First-principles data

According to r²SCAN+D3(BJ), rock-salt rubidium bromide (uniaxial strain ε = -2% along [001]) has an orientationally averaged effective hole mass (harmonic average) of 1.425 m₀, a strain energy of 2.204 meV per atom and a σ<sub>uniaxial</sub> (tensile > 0) of -0.882 GPa.

At the LDA level, Sr<sub>4</sub>As<sub>2</sub>O (I4/mmm) shows an E<sub>f</sub> of -1.89 eV atom⁻¹.

According to LDA, NaNiO<sub>2</sub> (sodium nickelate) (Cmcm) (spin-restricted) (remark: doubtful: it includes the strain energy of another functional's geometry) has an energy with respect to the ferromagnetically initialized state of 118.4 meV per Ni atom.

At the PBEsol level, Heusler VMn<sub>2</sub>Al (remark: doubtful) shows a lowest ω<sub>opt</sub>(Γ) (< 0 if imaginary) of 256.5 cm-1.

At the LDA level, Mo<sub>3</sub>VS<sub>7</sub>Se (Cm) (external pressure of 4 GPa) shows a calculated band gap E<sub>g</sub> of 0.00 eV.

According to PBE+D3(BJ), InS (P63/mmc) (at 2 GPa) has a V/N of 24.9 A^3/atom. As measured, InS (Pnnm) at ambient pressure has a volume of 23.29 Å³/atom (diffraction).

At the PET-OMat-S+D3(BJ) (machine-learned potential) level, H<sub>4</sub>MgZnO<sub>4</sub> (C2/m) (uniaxial strain ε = +1.5% along [010]) shows a V/N of 8.1 A^3/atom.

According to HSE06, InAlAsSb (P3m1) (constrained to the InAlPSb lattice) has a calculated band gap E<sub>g</sub> of 0.89 eV.

According to HSE06, a two-dimensional structure of ScGe<sub>2</sub>SbS<sub>5</sub> (+0.5% equibiaxial in-plane strain) has a calculated minimum direct band gap of 1.183 eV.

According to revPBE, In<sub>5</sub>GaP<sub>6</sub> (Pm) (constrained to the In<sub>5</sub>GaAs<sub>6</sub> lattice) has a calculated band gap E<sub>g</sub> of 0.00 eV.

At the PBEsol level, Mg2FeVO6 (P4/mmm) shows an E<sub>f</sub> of -1.88 eV atom⁻¹.

According to EAM (force field), WCoCuAl (Pmm2) (remark: doubtful: it relaxed to a cell whose proportions differ from the given one's by over 8%) has a lowest ω<sub>opt</sub>(Γ) (< 0 if imaginary) of 131.9 cm-1.